Simulation summary

Within DFT-PBEsol, θ-tantalum mononitride (at a (0001) biaxial strain of -1%) is found to have a D(E) averaged from about 0.4 eV below to about 0.4 eV above E_F of 0.049 states/eV per atom. Within DFT (LDA), GeSc2Te4(100) surface (No. 119) (8.9 Å thick) is found to have a theoretical bandgap of 0.44 eV. An atomically thin sheet of TaVO5 (No. 11) (2 layers thick) was studied in DFT-PBEsol, where its E_vac − E_VBM equals 8.55 eV. Within DFT-PBEsol, CSi3(11-20) surface (No. 160) (5.0 Å thick) is found to have a mean nearest-neighbour distance of 1.982 Å, an extent of the slab's atomic coordinates along the surface normal of 4.497 Å and a minimum nearest-neighbour distance of 1.811 Å. Within DFT-PBEsol, LiMgPtSn(110) surface (No. 216) (9.1 Å thick) is found to have an E_vac − E_F of 3.67 eV. β-tin Si (I41/amd) was studied in rSCAN, where its D(E) averaged from about 0.2 eV below to about 0.2 eV above E_F equals 0.334 states/eV per atom and its mean Fermi speed equals 13.04 10⁵ m/s. Within DFT (LDA), the (0001) surface of alpha-quartz SiO2 (P3121) (9.1 Å film) is found to have a theoretical minimum vertical band gap of 3.686 eV. Measurements on bulk SiO2 (P42/mnm) find an optical gap of 8.75 eV (single crystal, 290 K, optical absorption threshold). A (001) slab of scandium monoselenide (ScSe) (thickness ≈ 8 Å, Pb substituted for the outermost Sc) was studied in LDA+SOC, where its D(E) averaged from about 0.2 eV below to about 0.2 eV above E_F equals 0.378 states/eV per atom. pyrite cobalt disulfide(001) surface (5.4 Å thick) was studied in DFT-PBEsol, where its largest local magnetic moment (spin contribution) equals 0.763 μ_B. W4Re3 (No. 107) was studied in LAK, where its D(E) averaged from about 0.4 eV below to about 0.4 eV above E_F equals 0.606 states/eV per atom. Ga4SbAs2P (No. 111) was studied in PET-OMat-S (machine-learned potential), where its V/N equals 24.6 A^3/atom. Within DFT-PBEsol, Ru at the Re position in FeSi-type rhenium monosilicide (1-in-16 replacement) is found to have a lattice parameter along the a axis of 4.760 Å, an average distance from the dopant site to its 13 nearest neighbors of 2.712 Å and a relative variation of the volume per atom of -0.247 %. Within SCAN, In at the Mg position (16-fold site) in Mg16ScAl12 (No. 217) (1-in-16 replacement) is found to have a D(E) averaged from about 0.4 eV below to about 0.4 eV above E_F of 0.379 states/eV per atom. Within DFT-PBE, a neutral Zn vacancy in ZnFe2HfO6 (No. 146) (40-atom supercell, elemental reference states) (remark: doubtful) is found to have a formation energy E_f of 2.70 eV. Within DFT-PBE, ordered Ta0.5Nb0.5N(11-20) surface (No. 187) (8.9 Å thick) is found to have a D(E) averaged from about 0.2 eV below to about 0.2 eV above E_F of 0.370 states/eV per atom. Al at the Ga position (site 2 of 2) in ordered In0.5Ga0.5Se (No. 156) (1-in-8 replacement) was studied in PBE+D3(BJ), where its lattice parameter along the a axis equals 3.894 Å, its length of lattice vector c equals 16.30 Å, its average distance from the dopant site to its 4 nearest neighbors equals 2.516 Å and its relative variation of the volume per atom equals 0.029 %. tungsten digermanide (WGe2) (No. 139) was studied in DFT-PBEsol, where its V/N equals 14.9 A^3/atom. The (100) surface of cassiterite (stannic oxide) (11.9 Å thick) was studied in PW91 (remark: doubtful: it includes the strain energy of another functional's geometry), where its E_surf equals 1.10 J m-2. ordered Ta0.5Nb0.5P(100) surface (No. 44) (8.3 Å thick) was studied in DFT-PBE, where its E_vac − E_F equals 4.13 eV. Within DFT-PBEsol, Li2MgTl (No. 225) is found to have a D(E) averaged from about 0.2 eV below to about 0.2 eV above E_F of 0.304 states/eV per atom and a mean Fermi speed of 10.16 10⁵ m/s. Rb2Cs2Se3S3(010) surface (No. 8) (8.0 Å thick) was studied in DFT (LDA), where its theoretical minimum vertical band gap equals 1.063 eV. A neutral Ge-on-As antisite in a sheet of GeAsSe (24-atom supercell, elemental reference states) was studied in rSCAN (remark: doubtful: it includes the strain energy of another functional's geometry), where its formation energy E_f equals 1.08 eV. Within rev-vdW-DF2, BaMnGe (No. 129) (remark: doubtful: this method may have relaxed the cell to another structure than the given one) is found to have a magnetic moment per atom of 0.73 μB per atom. Within DFT-r2SCAN, an atomically thin sheet of BiSbO2Br2 is found to have a theoretical bandgap of 2.14 eV. Within PBEsol+D3(BJ), wurtzite zinc(II) oxide (No. 186) is found to have an enthalpy of formation of -1.55 eV atom⁻¹. Experimentally, it has a formation enthalpy of -348.3 kJ/mol, or -1.805 eV/atom (zincite, 298 K). A neutral Sc vacancy (site 2 of 2) in ordered Sc0.5In0.5N (No. 10) (24 atoms per supercell) was studied in DFT-PBEsol, where its average outward relaxation of the first-neighbor shell around the defect equals 0.127 Å and its maximum atomic displacement in the host lattice equals 0.141 Å. Within DFT-r2SCAN, Zr2TiPdSi4 (No. 6) is found to have a lattice parameter along the a axis of 5.037 Å, a b of 3.704 Å, a length of lattice vector c of 7.209 Å and a cell angle beta (conventional cell) of 90.31 degrees. NiAs-type aluminum arsenide(11-20) surface (5.6 Å thick) was studied in DFT-PBEsol, where its D(E) averaged from about 0.4 eV below to about 0.4 eV above E_F equals 0.374 states/eV per atom. Within PBE+D3, the (11-20) surface of HgCd2S2Se (P3m1) (4.2 Å film) (remark: doubtful: it includes the strain energy of another functional's geometry) is found to have an E_surf of 0.39 J m-2. A neutral Sb-on-Te antisite (site 4 of 6) in BiSb3Te6 (P1) (30-atom cell, from the pure elements) was studied in PBE+D3(BJ), where its formation energy E_f equals 0.52 eV. Within DFT-r2SCAN, Zn6P3IBr2 (No. 157) is found to have a V/N of 24.8 A^3/atom. Within DFT-PBEsol, MnAsO3(11-20) surface (No. 160) (5.5 Å thick) is found to have a D(E) averaged from about 0.2 eV below to about 0.2 eV above E_F of 0.085 states/eV per atom, a degree of spin polarisation around E_F of 100 % and a largest local magnetic moment (spin contribution) of 3.548 μ_B.